DFT results

formula & symmetry & case & functional & remark & result & expt. \\
\hline
orthorhombic PdS2(010) surface & - & 11.2 Å film & r2SCAN+rVV10 & doubtful & work function 4.92 eV & - \\
SnGeSi(100) surface & Imm2 & 8.2 Å film, hydrogen-capped & DFT (r2SCAN) & - & electron affinity 3.47 eV & - \\
ZrW2 & Fd-3m & Nb atom occupying a W lattice site (NbW), 1 in 16 & r2SCAN+rVV10 & doubtful: it includes the strain energy of another functional's geometry & substitution energy 0.34 eV & - \\
Ba2TiPbO6 & P4mm & neutral Ba-site vacancy (VBa), 30-atom cell, from the pure elements & vdW-DF-C09 & doubtful: it includes the strain energy of another functional's geometry & formation energy 10.14 eV & - \\
ordered In0.5Ga0.5S(100) surface & Pmn21 & 5.7 Å film & HSE06@PBE & - & ionization potential 6.22 eV & - \\
ordered Ge0.625Si0.375 & P3m1 & neutral Si-site vacancy (VSi) (site 3 of 3), 32-atom cell & DFT (PBE) & - & mean outward shift of the defect site's first shell of neighbours -0.112 Å; largest shift of a host atom 0.315 Å & - \\
ordered Cd0.5Zn0.5Cl2 & P2/m & - & PBE+D3(BJ) & - & lowest optical phonon at the zone centre (negative if imaginary) 54.32 cm⁻¹ & - \\
Zr2V3Fe & R-3m & Sc substituting for Zr, 12.5% Sc & DFT (r2SCAN) & - & density of states within about 0.4 eV of the Fermi level 0.942 states/eV per atom & - \\
MnP(100) surface & Pnma & 5.1 Å film & DFT (PBE) & - & calculated band gap 0.00 eV & bulk MnP (Pnma): band gap = 0 eV (a metal, no gap) \\
PdPtSTe & R3m & sheet, 4 layers & r2SCAN+D3(BJ) & - & mean distance to the nearest neighbour 2.467 Å; height between the outermost atoms 22.73 Å; mean spacing of the layers 6.326 Å & - \\
ferroelectric orthorhombic ZrO2(100) surface & - & 5.3 Å film & HSE06@PBE & doubtful: the cells may differ in a second way, such as a distortion that only some of them made, so their differences needn't come from the stated change & calculated band gap 5.64 eV & bulk ZrO2 (phase not stated): band gap = 5.8 eV \\
TiO2(001) surface & Pnma & 18.0 Å film & optB88-vdW & doubtful: it includes the strain energy of another functional's geometry & surface energy 0.82 J/m² & TiO2 (rutile, P42/mnm): mean surface energy = 2.2 J/m² (surface enthalpy) \\
FePI & Pmn21 & neutral P-site vacancy (VP), 24-atom cell, from the pure elements & DFT (r2SCAN) & doubtful: it includes the strain energy of another functional's geometry & formation energy 2.07 eV & - \\
ordered CsBr0.5I0.5 & P4/mmm & - & MACE-MPA-0 (machine-learned potential) & - & bulk modulus 11 GPa & - \\
ferroelectric LiTaO3(11-20) surface & R3c & 5.2 Å film & r2SCAN+D3(BJ)-ATM & - & calculated band gap 4.45 eV & bulk LiTaO3 (R3c): band gap = 4.71 eV (UV absorption edge) \\
In & Im-3m & (111) surface, 7.7 Å film & WC & doubtful: it includes the strain energy of another functional's geometry & surface energy 0.45 J/m² & In (I4/mmm): mean surface energy = 0.674 J/m² (high temperature, near melting point) \\
Cs2MgTiBr6 & P-3m1 & - & SCAN & - & net magnetic moment 0.20 μB per atom & - \\
NiNbO4(001) surface & P2/c & 5.0 Å film & hybrid DFT (HSE06) & - & calculated band gap 2.09 eV & - \\
SnGe2SiO8 & Cmmm & - & HSE06@PBE & - & calculated widest gap near the Fermi level 3.779 eV; calculated gap between filled and empty levels 3.779 eV & - \\
HfO2(001) surface & Pbca & 15.2 Å film & DFT (r2SCAN) & - & mean distance to the nearest neighbour 2.052 Å; distance between the film's outermost nuclei 14.33 Å; shortest distance between two atoms 1.951 Å & - \\
BaSrZr2O6 & Fm-3m & - & DFT (PBE) & doubtful & hole mass (harmonic mean over directions) 1.264 m_e & - \\
TaWSSe3 & P3m1 & neutral W-site vacancy (VW), 24-atom cell & PBE+D3(BJ) & - & mean outward shift of the defect site's first shell of neighbours 0.022 Å; largest shift of a host atom 0.119 Å & - \\
Cd & - & (111) film, about 13 Å thick, with Sn for the outermost Cd & PW91 & - & calculated band gap 0.00 eV & - \\
ordered Nb0.25Ta0.75O2 & P2/m & - & SevenNet-0 (machine-learned potential) & - & bulk modulus 212 GPa & - \\
Zn2CdO3(100) surface & Cmc21 & 5.1 Å film & BLYP+D3(BJ) & - & electron affinity 4.28 eV & - \\
alpha-Ga2O3 & R-3c & (0001) surface, 6.7 Å film & DFT (LDA) & - & electron affinity 4.40 eV & Ga2O3 (β): electron affinity = 4 eV (bulk) \\
Ni6TlAlN2 & P4/mmm & neutral Ni vacancy (14-fold site), 40-atom cell & DFT (r2SCAN) & - & density of states within about 0.4 eV of the Fermi level 0.492 states/eV per atom & - \\
As2Te3 & - & free-standing 2D crystal & RPBE+D3 & - & calculated band gap 0.76 eV & - \\
InGaSe2 & P3m1 & sheet, 1 layer & DFT (LDA) & doubtful & ionization potential 6.14 eV & - \\
PtPd3Ni2Si3 & Amm2 & (010) surface, 21.1 Å film & DFT (PBEsol) & - & work function 4.79 eV & - \\
YScInN3 & Imm2 & (010) surface, 9.5 Å film & hybrid DFT (HSE06) & - & calculated band gap 2.35 eV & - \\
GaAlO3 & R3 & - & SevenNet-0 (machine-learned potential) & - & volume 9.8 Å³ per atom & - \\